Simulation summary

Compound, Space group, Case, Theory, Remark, Result, expt.
LiPt2Al, Fm-3m, -, r2SCAN+rVV10, -, average volume per atom 13.1 A^3/atom, -
AgBa2O2I (0001), R-3m, -, r2SCAN+rVV10, -, specific surface energy 0.53 J/m2, -
ZnSnCl6 (2-1-12), P312, -, r2SCAN+rVV10, -, specific surface energy 0.23 J/m2, -
MgMo3S4, P-1, -, r2SCAN+rVV10, -, crystal density 5.22 g/cm³; energy relative to competing phases -9 meV atom⁻¹; cohesive energy E_c 5.01 eV atom⁻¹, -
NaYS2, R-3m, -, r²SCAN, -, formation energy -2.15 eV atom⁻¹, -
WOs3B4, Fmm2, interstitial hydrogen (H_i), r²SCAN, -, H–host binding energy for a single guest atom -1.11 eV; volume occupied by a single inserted H atom 2.7 Å³; change in total magnetic moment of the cell on adding one H atom 0.00 μ_B, -
TlAsSe2, P2_1, -, r²SCAN, -, average volume per atom 30.4 A^3/atom, "TlAsSe2 (P21/c): volume = 27.29 Å³/atom (293 K, diffraction)"
KSb(BO3)2, R-3, -, r²SCAN, -, average surface energy of the equilibrium crystal shape 0.64 J/m2; surface area fraction of the dominant form on the equilibrium crystal shape 57 %; flatness of the Wulff polyhedron 1.78; elongation of the crystal's equilibrium form 1; degree of sphericity of the equilibrium crystal habit 0.82; formation energy of a 5-nanometer particle -2.138 eV atom⁻¹, -
KTh2C2Te2, C2/m, -, r2SCAN+rVV10, -, average volume per atom 26.4 A^3/atom, -
"NV⁻ in strained 3C-SiC (ε = (+2, +2, +2)%, [¹³C] = 0.53%, [²⁹Si] = 2.68%)", -, -, r2SCAN with broken-symmetry determinants, -, singlet energy relative to the triplet 0.19 eV, -
BiScO3, R-3, -, HSE, -, calculated E_g 4.02 eV, -
CaSb2O6, R3, NM calculation, r²SCAN, -, formation energy -2.00 eV atom⁻¹, -
"tantalum-doped MoS2 containing 10 mol% WS2, with a dopant concentration of 10^19.3 cm⁻³, after growth in 10^−2 bar of hydrogen at 1100 °C and anion share 0.75 followed by annealing at 500 °C", -, -, our DFT code (r2SCAN), "hydrogen from H2 or its compound with the anion, whichever gives it the lower chemical potential", log₁₀ of the free-hole density n_h in cm⁻³ 18.77; acceptor level above the valence band maximum 0.0992 eV; log10 dopant solubility [cm^-3] 20.86; dopant supersaturation -0.979 eV, -
Sr2MnFeO6, R3m, -, r2SCAN+U, -, net magnetization 0.40 μB/atom, -
Cs2Cu(SH)S, C2/m, -, r2SCAN+rVV10, -, crystal density 3.91 g/cm³; energy relative to competing phases 17 meV atom⁻¹; cohesive energy E_c 3.28 eV atom⁻¹, -
ordered Mg0.75Zn0.25O, I4/mmm, -, HSE, -, calculated lowest direct bandgap 5.47 eV, -
half-Heusler LaPtBi (100), F-43m, alternative termination, GGA-PBE, -, specific surface energy 0.82 J/m2, -
ZnBe2S3, Imm2, lithium incorporated on the beryllium sublattice (Li_Be), "r2SCAN, against HSE06's band edges", -, "dopant acceptor ionization energy E_A − E_V 0.61 eV; min(E_T − E_V, E_C − E_T) for the deepest defect level 0.61 eV", -
La3Ir2In2Si2, P-4m2, -, GGA-PBEsol, -, net magnetization 0.00 μB/atom, -
CsLiWO4, F-43m, -, r²SCAN, -, electron effective mass m* 0.58 m₀, -
"lithium-doped CuI with a dopant concentration of 10^15.5 cm⁻³, grown at 350 °C with anion share 0.8 and a hydrogen partial pressure of 10^0 bar", -, -, VASP (PBEsol with hybrid band edges), "hydrogen from H2 or its compound with the anion, whichever gives it the lower chemical potential", log₁₀ of the free-hole density n_h in cm⁻³ 19.21; acceptor level above the valence band maximum 0.150 eV; log10 dopant solubility [cm^-3] 21.44; dopant supersaturation -0.734 eV, -
BaBe3O4H2, Ama2, -, r²SCAN, -, net magnetization 0.00 μB/atom, -
NdRuSi, P4/nmm, -, r²SCAN, -, crystal density 7.36 g/cm³; energy relative to competing phases -33 meV atom⁻¹; total DOS at the Fermi energy 0.68 per eV per atom, -
Zr2Ni, Cmcm, -, r²SCAN, -, crystal density 7.07 g/cm³; energy relative to competing phases 74 meV atom⁻¹; cohesive energy E_c 5.58 eV atom⁻¹; total DOS at the Fermi energy 1.05 per eV per atom, "Zr2Ni (I4/mcm): density = 7.234 g/cm³ (single crystal, 293 K)"
LiAu3, Pm-3m, -, GGA-PBE, -, average volume per atom 16.7 A^3/atom, volume = 15.68 Å³/atom (diffraction)
GdRuC, P-6m2, -, r²SCAN, -, largest local moment 7.21 μ_B; saturation magnetic polarisation J_s 1.84 T; absolute value of the spin polarization at E_F 17 %; energy advantage of parallel spin alignment over the best alternative arrangement 26 meV per magnetic atom, -
TlTeF5, Pnma, -, DD-r2SCANH with spin-orbit coupling, -, E_g^dir − E_g (DD-r2SCANH) 0.33 eV, -
HgSnAs2, I-42d, -, r2SCAN+rVV10, -, average volume per atom 28.1 A^3/atom, -
NdEuNi3As4, P4mm, -, r²SCAN, -, crystal density 7.95 g/cm³; energy relative to competing phases 45 meV atom⁻¹; total DOS at the Fermi energy 0.65 per eV per atom, -
Cu2BeTe2, P-4m2, -, r²SCAN, -, net magnetization 0.00 μB/atom, -
BaHBr, P4/nmm, -, HSE, -, calculated lowest direct bandgap 4.10 eV, -
Cu form of B-substituted siliceous chabazite containing 2 Ge, -, -, our DFT code (PBE-D4), -, binding energy E_b of adsorbed CO 171 kJ/mol; binding energy E_b of adsorbed N2 88.8 kJ/mol; binding energy E_b of adsorbed CO2 40.5 kJ/mol; pore limiting diameter 3.2 Å, -